* platinum(II) bromide (PtBr2) [Pnnm]: r2SCAN+D4, averaged at 300 K mean hole effective mass m_h* 1.86 m₀
* K3AgW2O8 [C2/c], element: O: r2SCAN, with a core hole mean O 1s core-level binding energy from core-hole calculations 529.21 eV, site-to-site spread in O 1s binding energy (max − min) 0.31 eV
* post-perovskite NaIrO3: r2SCAN meta-GGA lowest of the three principal plasma energies 0.37 eV, solar absorptance of a flat surface 63 %, T_vis (daylight, 200 nm thick film) 8 %
* Ru2RhB4 [R-3m]: r2SCAN meta-GGA mean atomic volume 9.7 Å3/atom
* orthorhombic GeS [Pnma]: r2SCAN meta-GGA ion-clamped dielectric constant 10.63; vs experiment: electronic permittivity 14.8 (along c)
* polonium dioxide (PoO2) [Fm-3m]: HSE06 hybrid DFT magnetic moment per atom 0.00 Bohr magnetons per atom
* Cu2ZrTeI4 [I4]: DFT (PBEsol) E_f -0.40 eV per atom
* AcRhBi [F-43m]: r2SCAN+rVV10 mean atomic volume 28.5 Å3/atom
* TaNbW [I4mm]: r2SCAN, from the optical spectrum Drude plasma frequency 7.17 eV
* Ga4Al6Sn [Immm]: DFT-LDA mean atomic volume 17.4 Å3/atom
* BaCaHf2O6 [P42mc]: DFT (PBEsol) mean atomic volume 13.5 Å3/atom
* K2AgSb [Cmcm]: r2SCAN+rVV10 calculated bandgap 1.40 eV
* TiMo [Imma]: isotropic Eliashberg theory in PBEsol isotropic Migdal–Eliashberg critical temperature 5.8 K; vs experiment: Ti0.5Mo0.5 (alloy, β, Im-3m): superconducting temperature 1.8 K (polycrystal, quenched from 1100 °C, magnetic)
* CsCl-type indium monotelluride: r2SCAN+rVV10 calculated bandgap 0.00 eV; vs experiment: InTe (tetragonal TlSe-type, I4/mcm): band gap 0.4 eV (77 K, scanning tunnelling spectroscopy)
* antiperovskite Sc3InB [Pm-3m]: DFT (PBEsol) ρ(300 K) for 8 nm × 8 nm wire 129.1 micro-ohm cm
* cubic germanium telluride: r2SCAN+rVV10 calculated density 6.33 g/cm3, formation energy ΔE_cp relative to the most competing phases 49 meV per atom, cohesion energy 3.30 eV per atom; vs experiment: density 6.14 g/cm³ (halite); GeTe (R3m): cohesive energy 589 kJ/mol, or 3.05 eV per atom (heats of formation)
* Pt3CuAl8 [R-3m], wavelength: 532, thickness: 10: r2SCAN meta-GGA lowest of the three principal plasma energies 6.93 eV, ratio of the second-largest to the largest principal plasma energy 1, R(532 nm) 70 %, negative of the ratio of the real to the imaginary part of the permittivity at 532 nm 1.54, lightness L* 89, a* (redness/greenness) -1
* TlPb6S7 [R-3]: r2SCAN meta-GGA E_f -0.60 eV per atom
* PbGe2Br3Cl3 [P1]: r2SCAN+rVV10 (remark: without LO-TO splitting) highest-frequency Γ mode without LO–TO splitting 276 cm-1
* Li2La3O6 [Fmmm], no spin: r2SCAN meta-GGA mean atomic volume 12.9 Å3/atom
* LuTl3 [Pm-3m]: r2SCAN meta-GGA E_f -0.17 eV per atom
* Ca3Al2Si4 [P-62m]: r2SCAN meta-GGA solar absorptance of a flat surface 49 %, negative of the ratio of the real to the imaginary part of the permittivity at 633 nm 0.00, R(633 nm) 34 %, T_vis (daylight, 10 nm thick film) 57 %, ΔR between polarizations at 633 nm 21 points, ratio of the second-largest to the largest principal plasma energy 1
* Li2PbSn2 [I4mm]: r2SCAN meta-GGA magnetic moment per atom 0.00 Bohr magnetons per atom
* Ba2YPaO6 [R-3]: r2SCAN+rVV10 magnetic moment per atom 0.00 Bohr magnetons per atom
* YPt5P [P4/mmm]: r2SCAN meta-GGA mean atomic volume 16.4 Å3/atom
* tetragonal RbCrF3 perovskite [I4/mcm]: r2SCAN+rVV10 calculated density 4.33 g/cm3, cohesion energy 4.37 eV per atom
* VMnRu2 [Fm-3m]: r2SCAN meta-GGA mean atomic volume 13.4 Å3/atom
* DyWN2 [C2/m]: r2SCAN meta-GGA calculated density 12.99 g/cm3, N(E_F) 0.053 per eV per atom
* CaHg2 [P6/mmm]: r2SCAN meta-GGA transport spin polarization (negative if minority spins dominate) 0.0 %, lowest Drude plasma frequency in any crystal direction 4.70 eV, largest principal plasma frequency 5.71 eV, ρλ product 16.3 10⁻¹⁶ Ω m², resistivity–mean free path product along the most favorable axis 14.0 10⁻¹⁶ Ω m², ρ_0λ along the worst transport axis 17.7 10⁻¹⁶ Ω m²
* Hf2Al3 [Fdd2]: r2SCAN meta-GGA phonon-limited resistivity at room temperature along the most conductive direction (r2SCAN) 22.56 micro-ohm cm
* NaMgPd2Sb2 [P-4m2]: r2SCAN meta-GGA width of the transparency window above the lowest plasmon 0.00 eV, spectral width of the hyperbolic region 0.00 eV, CIE 1976 a,b chroma 61, lightness L* 80, a* (redness/greenness) 15, b* 59
* LiBrO3·H2O [P1]: HSE06 hybrid DFT calculated smallest direct gap 6.02 eV